The (001) surface of high-temperature clinoenstatite (magnesium metasilicate) (No. 15) (9.9 Å film) was studied in HSE06@PBE, where its theoretical energy band gap equals 4.77 eV. In the lab, bulk MgSiO3 (enstatite, Pbca) shows a band gap of 8.8 eV (300 K, normal-incidence specular reflectance).
Within HSE06, ordered AgCl0.5I0.5 (No. 99) is found to have a theoretical energy band gap of 2.51 eV.
The (001) surface of gamma-lithium aluminium oxide (6.3 Å film) was studied in HSE06@PBE, where its theoretical energy band gap equals 5.52 eV.
Within HSE06@PBE, a sheet of Ga2SeS (P-3m1) (3 layers) is found to have a theoretical energy band gap of 2.33 eV.
Within PBE, a freestanding sheet of moly disulfide (MoS2) is found to have a theoretical energy band gap of 1.80 eV.
Within revPBE, the (11-20) surface of MoP (P-6m2) (6.4 Å film) is found to have a theoretical energy band gap of 0.00 eV. Experimentally, bulk MoP (P-6m2) has a band gap of 0 eV (a metal, no gap).
The (11-20) surface of ScAlO3 (R3c) (10.1 Å film) was studied in PBE, where its theoretical energy band gap equals 3.98 eV.
The (10-10) surface of wurtzite cadmium monosulfide (No. 186) (7.3 Å film) was studied in PBE, where its theoretical energy band gap equals 1.62 eV. In experiments on bulk CdS (P63mc), the band gap is 2.4 eV (bulk).
A (10-10)-oriented slab of TiReSi (about 8 Å thick (on the ordered crystal's own axes), with Co for the outermost Re) was studied in r2SCAN+SOC, where its theoretical energy band gap equals 0.00 eV.
The (010) surface of TiNbB2 (No. 38) (9.8 Å film) was studied in r2SCAN+rVV10+SOC, where its theoretical energy band gap equals 0.00 eV.
Mg4Sn2SiGeN8 (P1) was studied in optB86b-vdW, where its theoretical energy band gap equals 2.11 eV.
ordered Mg0.25Zn0.75O (No. 215) was studied in HSE06@PBE, where its theoretical energy band gap equals 3.00 eV. As measured, Mg0.25Zn0.75O (alloy, wurtzite, P63mc) has a band gap of 3.8 eV (film, 300 K, optical absorption).
Within PBE0@PBE, the (100) surface of Si2CN4 (Aea2) (11.1 Å film) is found to have a theoretical energy band gap of 5.87 eV.
CaMg2Bi2 (No. 164) was studied in HSE06@PBE, where its theoretical energy band gap equals 1.16 eV.
Within PBE, the (100) surface of β-gallium sesquioxide (17.9 Å film) is found to have a theoretical energy band gap of 2.17 eV. Experimentally, bulk Ga2O3 (β, C2/m) has an optical gap of 4.7 eV (single crystal, (100) face, UV transmission).
Within PBEsol, the (100) surface of Ti5VN6 (C2/m) (18.8 Å film) is found to have a theoretical energy band gap of 0.00 eV.